Benchmark for stage-2 lithiated graphite (LiC12)

Lattice constant a. Calculations give 4.295 Å with rev-vdW-DF2, 4.277 Å with r²SCAN+D3(BJ) and 4.289 Å with PBE+D3(BJ). In the lab it is 4.288 Å (second-stage graphite intercalation compound) and 4.29 Å (in situ neutron powder diffraction).

Lattice constant c. Calculations give 6.937 Å with rev-vdW-DF2, 6.954 Å with r²SCAN+D3(BJ) and 6.983 Å with PBE+D3(BJ). Measurements give 7.066 Å, 7.065 Å (second-stage graphite intercalate), 7.02 Å (in situ neutron powder diffraction) and 7.029 Å (stage 2).

Band gap. Calculations give 0.00 eV with PBE+D3(BJ), 0.00 eV with vdW-DF-C09, 0.00 eV with PBE+D4, 0.00 eV with r2SCAN meta-GGA, 0.00 eV with r²SCAN+D4, 0.00 eV with vdW-DF-cx, 0.00 eV with DFT-LDA, 0.00 eV with r²SCAN+D3(BJ), 0.00 eV with GFN1-xTB (tight binding), 0.00 eV with r²SCAN+rVV10 and 0.00 eV with rev-vdW-DF2. In the lab it is 0 eV (a metal, no gap).